Computed values

## YInSe3 (space group R3c)
SevenNet-0 (machine-learned potential) results
formation energy: -1.1 eV atom⁻¹

## Mg3Zn4O7 (space group R3m), +3% biaxial strain in the (0001) plane
PBEsol results
remark: without LO-TO splitting
highest optical phonon frequency at Γ: 619 cm^-1

## MgCu2SnSe3Te (space group Cm)
r2SCAN results
average distance from the Sn site to its 4 nearest neighbors: 2.635 Å

## PtS (space group P42/mmc), -1.5% uniaxial strain along [100]
PBEsol0+SOC results
volume per atom: 18 Å³ per atom
lab value: unstrained PtS (P42/mmc): volume 18.36 Å³/atom (diffraction)

## defect chalcopyrite MgGa2Se4
PBEsol results
wavenumber of the lowest-lying optical phonon at the Brillouin zone centre (negative if imaginary): 75.36 cm^-1
mean electronic dielectric constant ε_∞: 6.852
orientation-averaged phonon thermal conductivity at room temperature: 5.057 W/mK
κ_ph(300 K) perpendicular to the c axis: 4.336 W/mK
lattice thermal conductivity parallel to c (300 K): 6.498 W/mK
κ_l,avg (300 K, no isotope scattering): 5.171 W/mK

## Cd3ZnO4 (space group Pm), sheared by +1.8% between the [001] and [010] axes
HSE06 results
calculated E_g (direct): 1.075 eV
lab value: unstrained Cd3ZnO4 (alloy, Fm-3m): optical gap 2.8 eV

## PdNiF6 (space group R-3)
revTPSS results
maximum site-projected spin moment: 1.622 μ_B

## NbZrCGe (space group P-6m2)
PBEsol+DMFT results
largest persistent d-electron local moment in the paramagnet: 0.119 μ_B
maximum short-time (τ = 0) d-shell moment: 1.699 μ_B
quasiparticle mass renormalisation: 1.050

## HfGaSi (space group Imma)
r2SCAN results
density of states within about 0.2 eV of the Fermi energy: 0.565 states/eV per atom
direction-averaged ω_p: 5.708 eV
(ρλ)_avg over directions: 9.388 10⁻¹⁶ Ω m²

## TaRuSb (space group F-43m)
r2SCAN results
lattice parameter a: 6.158 Å
ρ_calc: 11.49 g/cm3
mean nearest-neighbor separation: 2.666 Å
lab value: a = 6.135 Å (experimental value quoted from Evers et al.)

## Cu2HgSiSeS2Te (space group Cm), uniaxial strain ∥ [100]: -1%
SevenNet-l3i5 (machine-learned potential) results
E_strain: 0.540 meV/atom
stress along the uniaxial loading direction (positive for tension): -0.756 GPa

## PbSnO3 (space group Pnma)
LDA results
remark: doubtful: it includes the strain energy of another functional's geometry
formation energy: -1.7 eV atom⁻¹

## GaAl2P2As (space group I-4m2)
PET-MAD-S 1.6 (machine-learned potential) results
wavenumber of the lowest-lying optical phonon at the Brillouin zone centre (negative if imaginary): 98.33 cm^-1
orientation-averaged phonon thermal conductivity at room temperature: 44.05 W/mK
κ_ph(300 K) perpendicular to the c axis: 50.19 W/mK
κ_l,avg (300 K, no isotope scattering): 45.16 W/mK

## MgLaCu2 (space group Fm-3m), +1.2% biaxial strain parallel to (111)
optB88-vdW results
density of states within about 0.2 eV of the Fermi energy: 0.767 states/eV per atom
average band velocity magnitude at E_F: 4.075 10⁵ m/s
direction-averaged in-plane stress σ_ip (positive for tension): 0.569 GPa

## MgZn5S4Se2 (space group P3m1), +1% biaxial strain parallel to (0001)
r2SCAN+D3(BJ)-ATM results
mean electronic dielectric constant ε_∞: 5.382
polarization-averaged long-wavelength refractive index: 2.320
birefringence Δn (n_e − n_o): -0.019

## In4P2AsSb (space group P3m1), -1% biaxial strain parallel to (0001)
HSE06 results
calculated band gap: 0.0 eV